Simulation summary

Cu3Ca2Si (No. 166)
functional: vdW-DF2
DOS near EF (about ±0.2 eV): 0.508 states/eV per atom

ScSbS2F2 (No. 31)
functional: rVV10
bulk modulus B0: 28 GPa

NiCoB2 (No. 38)
functional: r2SCAN+rVV10
volume per atom: 7.7 Å³/atom

Ga2B4As3N3 (No. 156)
functional: r²SCAN
mass per unit volume: 5.374 g/cm^3
⟨dNN⟩: 1.892 angstrom
unit cell dimension a: 2.758 angstrom
lattice parameter c: 21.09 angstrom
average N-site bond length (first coordination sphere): 1.648 angstrom

ordered AlP0.4As0.6 (No. 119), at 1.5 GPa
functional: DFT-LDA
volume per atom: 21.0 Å³/atom

MoInO4F (No. 12), -1.5% uniaxial strain along [001]
functional: r²SCAN
unit cell dimension a: 9.135 angstrom
b-axis length: 7.113 angstrom
mass per unit volume: 4.117 g/cm^3
⟨dNN⟩: 1.858 angstrom
minimum first-shell coordination distance d_min of F: 2.101 angstrom
first-shell F bond distance (max.): 2.125 angstrom

SnAlCuS4 (No. 82)
functional: GGA-PBEsol
Debye temperature from elastic constants: 305.6 K

PdRuP (No. 216)
functional: AM05
DOS near EF (about ±0.2 eV): 0.402 states/eV per atom
mean magnitude of the group velocity on the Fermi surface: 7.069 10⁵ m/s

NiRh2Ge (No. 123)
functional: HSE
volume per atom: 12.8 Å³/atom

Mg2HfZr3In6 (I4mm)
functional: r²SCAN
DOS near EF (about ±0.4 eV): 0.492 states/eV per atom
max. Γ phonon freq. (computed cell): 228.4 cm⁻¹

Y4AgIn (P4/mmm)
functional: GGA-PBEsol
electron-phonon resistivity at 300 K: 98.8 micro-ohm cm

VWIr2 (Cmmm)
functional: SevenNet-0 (machine-learned potential)
frequency of the lowest Γ-point optical mode (negative values denote imaginary frequencies): -53.71 cm⁻¹

Fe4TiSc (No. 216)
functional: HSE
remark: doubtful
DOS near EF (about ±0.2 eV): 0.149 states/eV per atom
spin polarisation near the Fermi level: 51.27 %
largest single-site spin moment (m_max): 2.753 μ_B

NiCoZr2 (No. 11), at 8 GPa
functional: r²SCAN
volume per atom: 15.5 Å³/atom

GaInSc3N5 (No. 160)
functional: r²SCAN
calculated minimum direct energy gap: 2.124 eV

HfSrF6 (No. 225), started as R-3
functional: GGA-PBEsol
remark: without LO-TO splitting
highest-frequency Γ mode without LO–TO splitting: 620 cm⁻¹

YNa2AsO4 (No. 10)
functional: vdW-DF2
remark: without LO-TO splitting
highest-frequency Γ mode without LO–TO splitting: 487 cm⁻¹

LiNbO3-type magnesium titanium trioxide (No. 161)
functional: optB88-vdW
volume per atom: 10.3 Å³/atom
measured: MgTiO3 (R-3): volume = 10.25 Å³/atom (diffraction)

ordered Cd0.25Zn0.75Se (No. 115), +1.5% biaxial strain in the (110) plane
functional: r²SCAN
remark: without LO-TO splitting
highest-frequency Γ mode without LO–TO splitting: 229 cm⁻¹

TlNa2KBrCl3 (No. 6), +3% biaxial strain in the (001) plane, other dimensions held
functional: GGA-PBEsol
frequency of the lowest Γ-point optical mode (negative values denote imaginary frequencies): 43.90 cm⁻¹

GaInCuAuTe4 (No. 82)
functional: optPBE-vdW
volume per atom: 31.7 Å³/atom

Zr2Cu2GeSiSb2 (P-4m2)
functional: GGA-PBEsol
elastic stiffness c33: 128.6 GPa
elastic stiffness c44: 57.20 GPa
Poisson's ratio (Voigt–Reuss–Hill average): 0.296
polycrystalline longitudinal sound velocity: 4.965 km/s
transverse wave speed cT in a polycrystalline solid: 2.673 km/s
Debye temperature from elastic constants: 339.5 K

Al8CuAgW2 (No. 149)
functional: MS-B86bl
volume per atom: 15.4 Å³/atom

PbGe4SiN8 (No. 160)
functional: GGA-PBEsol
remark: doubtful
mean clamped-ion dielectric constant: 7.582
average lattice thermal conductivity at room temperature: 12.53 W/m-K
basal-plane (⊥ c) lattice thermal conductivity at room temperature: 11.16 W/m-K
c-axis lattice thermal conductivity at room temperature: 15.28 W/m-K
isotopically pure lattice thermal conductivity κ_pure at room temperature, averaged over x, y and z: 12.76 W/m-K
n∞ (orientational average): 2.754

Al2CaB2O7 (No. 155), at 2 GPa
functional: HSE
calculated energy gap: 6.57 eV

ZnGa2GeO6 (P-3m1)
functional: r2SCAN+D3(BJ)-ATM
formation energy: -1.77 eV atom⁻¹

TiNiSi2 (P4/nmm)
functional: PET-OMAD-S (machine-learned potential)
volume per atom: 13.0 Å³/atom

Cd2RbCsP2 (No. 164)
functional: r²SCAN
mass per unit volume: 4.444 g/cm^3
⟨dNN⟩: 2.962 angstrom
unit cell dimension a: 4.427 angstrom
lattice parameter c: 11.12 angstrom
mean Rb-site bond distance (CN = 12): 3.694 angstrom

MoW4Ta2 (No. 166), -0.8% uniaxial strain along [0001]
functional: r²SCAN
unit cell dimension a: 4.519 angstrom
lattice parameter c: 19.38 angstrom
mass per unit volume: 17.35 g/cm^3
⟨dNN⟩: 2.724 angstrom
minimum first-shell coordination distance d_min of Mo: 2.738 angstrom
first-shell Mo bond distance (max.): 2.764 angstrom

CsZnInF6 (P312)
functional: GGA-PBEsol
formation energy: -2.55 eV atom⁻¹

ordered GeS1.5Se0.5 (No. 6), -1% biaxial strain in the (100) plane
functional: rVV10
frequency of the lowest Γ-point optical mode (negative values denote imaginary frequencies): 84.09 cm⁻¹

Nb2Ta3VC3 (No. 156)
functional: r²SCAN
formation energy: -0.64 eV atom⁻¹